Computed values

When α-LiFePO4 is calculated with PBEsol (remark: not the ground state), the unit-cell edge length a is 10.23 angstrom, the cell length b is 5.965 angstrom, the lattice parameter c is 4.680 angstrom, the crystallographic density D_x is 3.669 g/cc, the avg. NN distance r_NN is 1.695 angstrom and the distance from phosphorus to the closest atom in its first coordination shell is 1.533 angstrom. As measured, it has a = 4.695, b = 10.319, c = 6.003 Å (olivine, powder, 300 K, Pbnm setting, X-ray diffraction, on the paper's own axes) and a density of 3.6 g/cm³ (olivine, theoretical (X-ray) density). We ran PBEsol on PdPtTe2 (space group P-3m1) and found that its unit-cell edge length a is 4.184 angstrom, its lattice parameter c is 5.599 angstrom, its crystallographic density D_x is 10.89 g/cc and its avg. NN distance r_NN is 2.779 angstrom. We ran PBEsol on alpha-Si3N4 and found that its unit-cell edge length a is 7.771 angstrom, its lattice parameter c is 5.633 angstrom, its crystallographic density D_x is 3.163 g/cc and its avg. NN distance r_NN is 1.731 angstrom. As measured, Si3N4 (P31c) has a = 7.759, c = 5.613 Å (α) and a density of 3.2 g/cm³ (α, ceramic, hot pressed). We ran PBEsol on Pb2ZrTiO6 (space group Amm2) and found that its unit-cell edge length a is 4.021 angstrom, its cell length b is 8.008 angstrom, its lattice parameter c is 8.366 angstrom, its crystallographic density D_x is 8.007 g/cc, its avg. NN distance r_NN is 2.039 angstrom and its distance from zirconium to the closest atom in its first coordination shell is 1.979 angstrom. When Fe2PBi (space group P-6m2) (external pressure of 7.5 GPa) is calculated with PBE (remark: doubtful), the unit-cell edge length a is 3.238 angstrom, the lattice parameter c is 6.528 angstrom, the crystallographic density D_x is 9.848 g/cc, the distance from bismuth to the closest atom in its first coordination shell is 2.739 angstrom, the distance from bismuth to the furthest atom in its first coordination sphere is 2.739 angstrom and the volume change is -5.971 %. We ran PBEsol on NaIn2 (space group I4/mmm) and found that its unit-cell edge length a is 3.282 angstrom, its lattice parameter c is 14.22 angstrom, its crystallographic density D_x is 5.476 g/cc and its avg. NN distance r_NN is 3.239 angstrom. We ran PBE on RbSrLaWO6 (space group F-43m) and found that its unit-cell edge length a is 8.633 angstrom, its crystallographic density D_x is 6.110 g/cc and its avg. NN distance r_NN is 2.206 angstrom. When Tb4CoAg (space group F-43m) is calculated with PBE, the unit-cell edge length a is 13.35 angstrom.